Simulation summary

Crystal & Symmetry & Case & Functional & Remark & Result & experiment \\
\hline
WTiO4 & Cmmm, #65 & -1% biaxial strain in the (010) plane & PET-OMat-S (machine-learned potential) & doubtful: it relaxed to a cell whose proportions differ from the given one's by over 8% & mean atomic volume 11 Å³ per atom & - \\
Hg3SSeTe & P3m1 & - & GGA-PBE & doubtful & ΔHf -0.1 eV per atom & - \\
Ba2RuNbO6 & P4/mmm & at 1.5 GPa & GGA-PBEsol & - & lattice parameter a 5.682 Å; c-axis lattice parameter 4.001 Å; density 7.259 g cm⁻³; mean nearest-neighbour distance 2.153 Å & - \\
Ag2CaH2Cl2 & P4/mmm, #123 & - & PBE+D4 & - & ΔHf -0.4 eV per atom & - \\
PbGe5 & P21, #4 & +2% biaxial strain in the (001) plane & SevenNet-l3i5 (machine-learned potential) & - & mean atomic volume 24 Å³ per atom & - \\
CdZn2S2Se & Imm2, #44 & - & GLLB-SC & - & theoretical band gap 2.4 eV & - \\
TiPtS4 & P2/m, #10 & on the lattice of ZrPtS4 & HSE & - & theoretical minimum direct band gap 1.232 eV & - \\
marcasite-type FeP2 & Pnnm, #58 & - & GGA-PBEsol & - & GH 166.9 GPa; Hill-averaged Young's modulus 392.2 GPa; VRH Poisson's ratio 0.175; longitudinal wave velocity of the polycrystalline aggregate 8.935 km/s; aggregate shear-wave velocity VS 5.607 km/s & - \\
anatase-type SnO2 & I41/amd, #141 & - & GGA-PBEsol & - & static dielectric constant κ 10 & SnO2 (P42/mnm): static permittivity 9 (ceramic) \\
Rh2O3(II)-type In2O3 & - & - & PET-MAD-S 1.6 (machine-learned potential) & - & mean atomic volume 12 Å³ per atom & In2O3 (R-3c): volume 12.61 Å³/atom (diffraction) \\
InS & - & two-dimensional structure, -1.2% uniaxial strain along a shortest lattice vector & GGA-PBEsol & - & effective mass of electrons 0.24 mₑ & - \\
SnGeSi2O8 & P1 & -1.2% biaxial strain in the (001) plane & HSE06@PBE & - & theoretical band gap 5.0 eV & - \\